In the lab, PbClF (P4/nmm) shows a volume of 20.31 Å³/atom (diffraction).
Task: estimate the HSE06 result for PbClF in Fddd.
Answer: atomic volume 25 Å³/atom

Q: What does r2SCAN give for EuPd₂Bi₂ in P4/nmm?
A: The atomic volume is 25 Å³/atom.

Q: What does r2SCAN give for CaCeV₂O₈ in I4̄m2?
A: The atomic volume is 14 Å³/atom.

Q: What does r2SCAN give for LuCuO₂ in R3̄m?
A: The atomic volume is 14 Å³/atom.

Q: What does PBE give for BaAs₃ in C2/m?
A: The atomic volume is 28 Å³/atom.

Task: estimate the PBE result for NaOCN in I-4.
Answer: atomic volume 19 Å³/atom

Experimentally, Ag6Mo10O33 (P-1) has a volume of 13.71 Å³/atom (diffraction).
Task: estimate the r²SCAN+rVV10 result for Ag6Mo10O33 in P-1.
Answer: atomic volume 13 Å³/atom

Task: estimate the r²SCAN+U result for Sr₂CoMnO₆ in I4/mmm.
Answer: atomic volume 11 Å³/atom

Q: What does PBE give for Gd₂Pb in P6₃/mmc?
A: The atomic volume is 30 Å³/atom.

Task: estimate the r2SCAN result for NaTiO₂F in Pna2₁.
Answer: atomic volume 11 Å³/atom

Task: estimate the r²SCAN+rVV10 result for GaO in P6₃/mmc.
Answer: atomic volume 13 Å³/atom

Q: What does r2SCAN give for K3Cu3FeF12 in R-3?
A: The atomic volume is 14 Å³/atom.

Task: estimate the r²SCAN+rVV10 result for La₃ScSe₆ in R3̄c.
Answer: atomic volume 26 Å³/atom

Task: estimate the PBE result for ZrTaRu₂Sb₂ in I4̄2d.
Answer: atomic volume 20 Å³/atom

Q: What does HSEsol give for Sr₇Br₁₂ in R3̄?
A: The atomic volume is 41 Å³/atom.

When Na3CrF6 (P21/c) is measured, the volume is 12.39 Å³/atom (diffraction).
Task: estimate the r²SCAN+U result for Na₃CrF₆ in R3̄.
Answer: atomic volume 13 Å³/atom

Q: What does HSEsol give for LiMg₂AlSe₄ in I4̄?
A: The atomic volume is 24 Å³/atom.

Task: estimate the PBE result for PbAuF₈ in C2/m.
Answer: atomic volume 17 Å³/atom

Task: estimate the HSE06 result for LuBiWO₆ in Cc.
Answer: atomic volume 13 Å³/atom

Experiment gives NaAsSe2 (Pc) a volume of 25.47 Å³/atom (100 K, diffraction).
Q: What does rev-vdW-DF2 give for NaAsSe₂ in Cc?
A: The atomic volume is 26 Å³/atom.

Q: What does r²SCANh give for KAs₃O₄Cl₂ in P1?
A: The atomic volume is 22 Å³/atom.

Q: What does r2SCAN give for Sc₂MnOs in Fm3̄m?
A: The atomic volume is 18 Å³/atom.

Task: estimate the r²SCAN+U result for La₂FeAlO₆ in R3̄.
Answer: atomic volume 12 Å³/atom

Task: estimate the HSE06 result for K₂PtTe in Cmcm.
Answer: atomic volume 34 Å³/atom

Q: What does r²SCAN+rVV10 give for LiCaAs in P6₃/mmc?
A: The atomic volume is 20 Å³/atom.

Experiment gives CsBSe3 (P21/c) a volume of 28.56 Å³/atom (diffraction).
Task: estimate the r²SCAN+rVV10 result for CsBSe₃ in Cc.
Answer: atomic volume 28 Å³/atom

When MnAsO4 (P21/c) is measured, the volume is 11.89 Å³/atom (293 K, diffraction).
Q: What does r²SCAN+U give for MnAsO4 in C2/c?
A: The atomic volume is 12 Å³/atom.

Task: estimate the r2SCAN result for ScZrMnNi₃ in R3m.
Answer: atomic volume 14 Å³/atom

Task: estimate the r²SCAN+rVV10 result for Na(HF)₂F·H₂O in C2.
Answer: atomic volume 10 Å³/atom

Task: estimate the r²SCAN+U result for FeCrO₄F in C2/c.
Answer: atomic volume 13 Å³/atom

Q: What does r2SCAN give for NaYPb in F-43m?
A: The atomic volume is 32 Å³/atom.

Q: What does r2SCAN give for Pb₂NiF₆ in I4/mmm?
A: The atomic volume is 14 Å³/atom.